DFT results

1. L12 FePd3, (111) surface, film 4.4 angstroms in thickness: GGA-PBEsol near-Fermi-level density of states (DOS, window half-width ≈ 0.2 eV) 1.017 states/eV per atom, DOS spin polarization near EF -54.97 %, largest atomic spin magnetic moment 3.233 μB
2. Li2ZrTeO6 in R3, neutral Zr-on-Te antisite defect (Zr(Te)), cell size N_atoms = 40: GGA-PBEsol M_tot per cell 1.999 μB, largest atomic spin magnetic moment 0.284 μB
3. LaSi2TaO8 in I-4m2: HSE06@PBE computed largest spacing between adjacent energy levels near the Fermi level 4.899 eV, computed gap between the highest occupied and lowest unoccupied levels 4.899 eV
4. CoPtSi4 in R-3m, (11-20) surface, film 3.9 angstroms in thickness: LDA near-Fermi-level density of states (DOS, window half-width ≈ 0.2 eV) 0.445 states/eV per atom
5. 3R-Nb2CS2, Ta atom occupying a Nb lattice site (Ta(Nb)), 25% Ta-doped: PBE+D3(BJ) near-Fermi-level density of states (DOS, window half-width ≈ 0.4 eV) 0.283 states/eV per atom
6. WTiO4 in I-4m2, (100) surface, film 5.8 angstroms in thickness: GGA-PBE near-Fermi-level density of states (DOS, window half-width ≈ 0.2 eV) 0.345 states/eV per atom
7. SiSn in Pmma: GGA-PBE E_f 0.16 eV/atom
8. GaAlBi2 in P-4m2, neutral Ga vacancy, 32-atom cell: GGA-PBE average outward breathing displacement of the defect's nearest neighbours -0.374 Å, largest atomic shift in the host crystal 0.374 Å
9. hafnium germanate (HfGeO4) in Cmmm, (100) surface, film 6.5 angstroms in thickness: PBE0@PBE computed bandgap energy 4.34 eV
10. Th4As3PTe4 in I-42m: r²SCAN (remark: doubtful: the cell and its end members may not have kept one structure) ThAsTe–ThPTe mixing energy (P4/nmm endmembers as reference) 2.470 meV per atom
11. carbon (C) in Fmmm, atomically thin sheet, 1L: LAK work function φ 4.18 eV [measured: C (P63/mmc): work function = 4.8 eV (film, 7 layers, Kelvin probe force microscopy in ultra-high vacuum)]
12. TiMo3S6Se2 in Cm: PET-MAD-S 1.6+D3(BJ) (machine-learned potential) E_f -1.07 eV/atom
13. BC8 germanium, (110) surface, H-capped slab of thickness 9.8 Å: r²SCAN CBM depth below vacuum 4.34 eV
14. YAl3N4 in Cmmm: r²SCAN volume per atom 9.9 Å^3/atom
15. CrF2 in P21/c: GGA-PBE volume per atom 13.8 Å^3/atom [measured: volume = 12.96 Å³/atom (diffraction)]
16. TaNbAsP in Imm2, (100) surface, film 5.0 angstroms in thickness: GGA-PBE work function φ 4.65 eV
17. Al2PAs in R3m, Zn atom occupying an Al lattice site (Zn(Al)) (next to 1 As and 3 P), biaxially strained by +4.5% in the (0001) plane ({111} in cubic notation), substituted fraction 1/14: GGA-PBEsol computed largest spacing between adjacent energy levels near the Fermi level 1.009 eV, computed gap between the highest occupied and lowest unoccupied levels 0.000 eV
18. LiIn2 in P-3m1, (0001) surface, film 14.4 angstroms in thickness: PET-OMat-S (machine-learned potential) surface energy 0.63 J m-2
19. Hf2GeSiO8 in I-4: GGA-PBE electron effective mass 1.22 m_0
20. Al5P3As2 in R3m, (11-20) surface, film 5.9 angstroms in thickness: LDA (remark: doubtful: it includes the strain energy of another functional's geometry) surface energy 1.08 J m-2
21. CrSb2 in Pnnm, (001) surface, 7.9 Å film: GGA-PBEsol surface energy 0.99 J m-2
22. Ga3AlP4 in Amm2: r²SCAN E_f -0.58 eV/atom
23. ferroelectric orthorhombic hafnia: LDA (remark: doubtful: it includes the strain energy of another functional's geometry) E_f -3.87 eV/atom [measured: HfO2 (phase not stated): formation enthalpy = -271 kcal/mol (298 K)]
24. Cd3Hg5Zn2Te10 in P1: GGA-PBEsol Cd4ZnTe5–Hg4ZnTe5 mixing energy (Cm endmembers as reference) 3.212 meV per atom